Calculated properties

Calculations on Na<sub>2</sub>SrSbH (space group P4/mbm) with hybrid DFT (HSE06) yield a calculated band gap of 0.84 eV. With hybrid DFT (HSE06), we obtain for fergusonite holmium niobate (remark: 4f levels left out) a calculated band gap of 5.23 eV. As measured, it has an optical gap of 4.93 eV (from a fit with excitons, not a Tauc plot, at room temperature, by diffuse reflectance, on a powder). Calculations on silver tetrachloroaurate (space group C2/c) with hybrid DFT (HSE06) yield a calculated band gap of 1.72 eV. Calculations on clinopyroxene magnesium metagermanate with DD-r2SCANH with spin-orbit coupling yield a calculated band gap of 6.40 eV. As measured, MgGeO3 (Pbca) has an optical gap of 5.68 eV (polycrystal, 295 K, diffuse reflectance).